| Formula | Space group | Case | Functional | Remark | Result | measured |
|---|---|---|---|---|---|---|
| vanadium chromium aluminum boride (VCr2AlB4) | Pmmm | neutral O(i), 32-atom simulation cell, with respect to the elemental phases | DFT (LDA) | doubtful: it includes the strain energy of another functional's geometry | E_form -2.4 eV | - |
| cinnabar-type HgSe | - | Sn(Se), 1/12 substitution | HSE06+D3(BJ) | - | computed max. energy gap near EF 0.650 eV; computed gap between the highest occupied and lowest unoccupied levels 0.650 eV | undoped HgSe (F-43m): band gap 0.0 eV (zero-gap material) |
| Mo2N3 | Cm | - | HISS | - | computed bandgap energy 0.0 eV | - |
| cerium gold germanide (CeAu2Ge2) | Fmmm | - | DFT-r2SCAN | - | magnetic moment 0.2 μB/atom | CeAu2Ge2 (ThCr2Si2-type tetragonal, I4/mmm): saturation moment per atom 0.372 μB (single crystal, in a saturating field, 2 K, magnetisation isotherm) |
| indium gallium aluminum antimonide (In3GaAlSb5) | Imm2 | (100) surface, thickness t = 4.5 Å | DFT-PBEsol | - | electron affinity 3.9 eV | - |
| tantalum niobium sulfide (TaNbS4) | C2/m | - | MS-PBEl | doubtful: it includes the strain energy of another functional's geometry | ΔEf -1.0 eV/atom | - |
| lead telluride (PbTe2) | Pa-3 | (001) surface, thickness t = 11.4 Å | DFT-HSE06 | - | ionization potential (IP) 4.5 eV | - |
| ScAsO3 | R3m | - | DFT-r2SCAN | - | c33 95.92 GPa; c44 24.45 GPa; Poisson's ratio νH in the Hill approximation 0.342; polycrystalline longitudinal sound velocity 5.986 km s⁻¹; transverse wave speed cT in a polycrystalline solid 2.930 km s⁻¹; Debye temperature from elastic constants 400.7 K | - |
| cesium zinc tin telluride (Cs2ZnSnTe4) | I-42m | (100) surface, thickness t = 9.0 Å | r2SCAN+SOC | - | electron affinity 3.6 eV | - |
| titanium platinum antimonide (Ti10PtSb5) | I422 | - | rev-vdW-DF2 | - | average DOS within approximately ±0.4 eV of the Fermi level 0.964 states/eV per atom | - |
| zirconium antimonide (ZrSb) | Cmcm | neutral V(Zr) (10-fold site), Sb-rich limit, 36-atom supercell | r2SCAN+D3(BJ)-ATM | doubtful: it includes the strain energy of another functional's geometry | E_form 1.7 eV | - |
| strontium vanadium oxide (SrV3O7) | Pmmn | Cl(O) (2-fold site), 7.14% Cl doping | DFT-HSE06 | - | a-axis lattice constant 5.351 angstrom; b 10.47 angstrom; cell length c 5.798 angstrom; mean distance between the dopant and the closest atom 2.292 angstrom; relative variation of the volume per atom 5.508 % | - |
| yttrium vanadium germanide (YVGe) | P4/nmm | - | SevenNet-l3i5 (machine-learned potential) | - | volume per atom 20 A^3/atom | - |
| (11-20) intermetallic MgHf2Ni4Al surface | P-3m1 | thickness t = 10.3 Å | HSEsol | - | average DOS within approximately ±0.2 eV of the Fermi level 0.474 states/eV per atom | - |
| scandium telluride (Sc2Te3) | Fddd | (001) surface, thickness t = 18.2 Å | DFT (LDA) | doubtful: it includes the strain energy of another functional's geometry | γ_surf 0.5 J m-2 | - |
| intermetallic Sc4Rh2PtGa | R-3m | neutral V(Ga), 32-atom simulation cell, with respect to the elemental phases | SG4 | doubtful: it includes the strain energy of another functional's geometry | E_form 1.6 eV | - |